GaAlN2 (P3m1) by r2SCAN+rVV10 → theoretical band gap 3.19 eV
trigonal LaBiS3 (lanthanum bismuth sulfide) (P3m1) by PET-OMat-S (machine-learned potential) → arithmetic mean of the Voigt and Reuss shear moduli 13.20 GPa, Young's modulus E in the Hill approximation 36.47 GPa, elastic stiffness coefficient c11 73.07 GPa, elastic stiffness coefficient c12 47.61 GPa, elastic stiffness coefficient c13 40.87 GPa, elastic stiffness coefficient c33 60.49 GPa
orthorhombic MnCoPd3Ni3 intermetallic (Pmm2) by SevenNet-l3i5 (machine-learned potential) (remark: without LO-TO splitting) → top zone-centre optical mode 249 cm-1
rhombohedral NbMoN2 (niobium molybdenum nitride) (R-3m), at the lattice parameters of ZrMoN2 by PBE → average nearest-neighbor distance 2.230 Å, Nb-site bond length averaged over the 6 nearest neighbours 2.229 Å
monoclinic Sc5InN6 (scandium indium nitride) (P2/m), +2% strain applied along the [010] axis by PET-OMAD-S (machine-learned potential) → atomic volume 11.5 Å³ per atom
orthorhombic Hf3Ti2NbN6 (hafnium titanium niobium nitride) (Amm2), +1.5% strain applied along the [100] axis by r2SCAN → average DOS within approximately ±0.4 eV of the Fermi level 0.368 states/eV per atom
tetragonal ordered Sn0.5Ge0.5N (I-42d) by PBE → E_form 0.38 eV per atom
monoclinic Ta2VMn intermetallic (P2/m), biaxial ε_∥ = -1%, (001) plane by PBE → unit-cell parameter a 2.802 Å, b-axis length 4.162 Å, c 5.273 Å, mass density 12.82 g/cm^3, average nearest-neighbor distance 2.612 Å, minimum first-shell coordination distance d_min of Mn 2.601 Å
GaTaO4 (Pmc21) by MACE-MPA-0 (machine-learned potential) → arithmetic mean of the Voigt and Reuss shear moduli 43.83 GPa, Young's modulus E in the Hill approximation 110.9 GPa, Poisson's ratio ν_H in the Hill approximation 0.265, longitudinal acoustic velocity (polycrystalline average) 4.460 km s⁻¹, polycrystalline shear wave velocity 2.522 km s⁻¹, Debye temperature from elastic constants 358.5 K
rhombohedral La2RuAlO6 (lanthanum ruthenium aluminum oxide) (R-3) by PBEsol → unit-cell parameter a 5.533 Å, c 13.01 Å, mass density 7.246 g/cm^3, average nearest-neighbor distance 2.012 Å, minimum first-shell coordination distance d_min of O 1.895 Å, largest O–ligand distance in the first coordination shell 2.032 Å
tetragonal InGaY2N4 (indium gallium yttrium nitride) (I-4), pressurized to 10 GPa by HSE06@PBE → theoretical smallest direct gap 3.269 eV
hexagonal Li3Sb (P6_3/mmc) by MS2 → atomic volume 19.4 Å³ per atom; vs experiment: volume 19.88 Å³/atom (diffraction)
CdZn4S5 (R3m) by Stillinger-Weber (force field) → atomic volume 20.7 Å³ per atom
orthorhombic ordered AlAs0.75Sb0.25 (Pmm2) by LAK → arithmetic mean of the Voigt and Reuss shear moduli 43.78 GPa, Young's modulus E in the Hill approximation 107.7 GPa
monoclinic CaCrSnO5 (calcium chromium tin oxide) (C2/c) by PBE+U → largest atomic spin magnetic moment 2.220 μB
orthorhombic AuTe2Cl (Cmcm), under uniaxial strain of +1% in the [100] direction, other dimensions fixed by PBE → average nearest-neighbor distance 2.854 Å, minimum first-shell coordination distance d_min of Cl 3.241 Å, largest Cl–ligand distance in the first coordination shell 3.674 Å